{"compound": "Ba3SnO4", "space_group": "I4/mmm", "method": "HSE", "E_f [eV atom⁻¹]": -1.95}
{"compound": "Mo2BSi", "space_group": "P63/mmc", "method": "HSE", "density of states N(E) averaged over approximately EF ± 0.2 eV [states/eV per atom]": 0.336}
{"compound": "Ba2Ca6ZnAg3", "space_group": "I4mm", "method": "HSE", "average volume per atom [Å³ per atom]": 34.8}
{"compound": "ScZrIr2", "space_group": "P4/mmm", "method": "OFR2", "E_f [eV atom⁻¹]": -0.96}
{"compound": "Ga3NPAs", "space_group": "Imm2", "method": "r²SCAN", "average volume per atom [Å³ per atom]": 17.7}
{"compound": "IrCu8", "space_group": "I4/mmm", "system": "uniaxially strained by -0.75% along [110]", "method": "HSE", "density of states N(E) averaged over approximately EF ± 0.2 eV [states/eV per atom]": 0.283, "strain energy [meV atom⁻¹]": 0.139, "applied uniaxial stress (σ > 0 for tension) [GPa]": -0.496}
{"compound": "Ba4ZnCd3Sn4", "space_group": "Imm2", "method": "GGA-PBEsol", "bulk modulus B0 [GPa]": 36}
{"compound": "GaAl3N4", "space_group": "C2/m", "system": "-1% biaxial strain in the (001) plane", "method": "PET-MAD-S 1.6 (machine-learned potential)", "strain energy [meV atom⁻¹]": 2.765, "average of the two in-plane principal stresses (tension taken as positive) [GPa]": -5.339}
{"compound": "Hf3ZrGe4Sb4", "space_group": "I4mm", "method": "HSE", "average volume per atom [Å³ per atom]": 20.7}
{"compound": "Pt2CuAl6", "space_group": "P-3m1", "method": "TM", "average volume per atom [Å³ per atom]": 16.5}
{"compound": "Cu3VS3Se", "space_group": "R3m", "method": "GGA-PBEsol", "average volume per atom [Å³ per atom]": 19.3}
{"compound": "InGa3PAs3", "space_group": "Amm2", "method": "r²SCAN", "E_f [eV atom⁻¹]": -0.41}
{"compound": "K2ZrTeO6", "space_group": "Fm-3m", "method": "LDA+U", "remark": "doubtful", "hole eff. mass (directional harmonic avg.) [mₑ]": 1.380}
{"compound": "Cs2ZnF5", "space_group": "P4/mmm", "system": "+1% biaxial strain in the (001) plane", "method": "r²SCAN", "average volume per atom [Å³ per atom]": 21.6}
{"compound": "Ta2NiIrPt2Zn2", "space_group": "C222", "method": "SevenNet-l3i5 (machine-learned potential)", "GH [GPa]": 48.02, "E_Hill [GPa]": 133.9, "frequency of the highest optical mode at Γ in the computed cell [cm^-1]": 205.3, "ν_VRH": 0.394, "polycrystalline longitudinal elastic wave velocity vl [km/s]": 4.181, "polycrystalline transverse sound velocity [km/s]": 1.750}
{"compound": "MoNi2Ru", "space_group": "P4/mmm", "method": "r²SCAN", "E_f [eV atom⁻¹]": 0.14}
{"compound": "Sr5CaGa4As8", "space_group": "C2", "method": "HSE", "calculated energy gap [eV]": 1.35}
{"compound": "wurtzite BP", "space_group": "P63mc", "system": "+3% uniaxial strain along [11-20], other dimensions held", "method": "DFT-LDA", "calculated energy gap [eV]": 0.71, "observed": "unstrained BP (F-43m): band gap 2.0 eV (298 K)"}
{"compound": "AlSe (aluminum monoselenide)", "space_group": "C2/m", "method": "RPA@r2SCAN", "E_f [eV atom⁻¹]": -0.88}
{"compound": "wolframite-type gallium tantalate", "space_group": "P2/c", "system": "uniaxially strained by +0.5% along [100]", "method": "DFT-LDA", "calculated energy gap [eV]": 3.43, "observed": "unstrained GaTaO4 (P2/c): band gap 4.61 eV (powder, diffuse reflectance)"}
{"compound": "TiSnS2Te2", "space_group": "P3m1", "method": "DFT-LDA", "E_f [eV atom⁻¹]": -0.64}
{"compound": "BaZnH2O2At2", "space_group": "Cm", "method": "HSE", "avg. NN distance at the Zn site (3 neighbors) [Å]": 2.191}
{"compound": "ZrIrCu", "space_group": "Cmcm", "system": "at a pressure of 10 GPa", "method": "GGA-PBEsol", "density of states N(E) averaged over approximately EF ± 0.2 eV [states/eV per atom]": 0.565}
{"compound": "rhombohedral BFO", "space_group": "R3c", "method": "TM", "maximum spin magnetic moment on a single atom [Bohr magnetons]": 3.764, "observed": "ordered moment 4.11 μB (rhombohedrally distorted perovskite, single crystal, for Fe)"}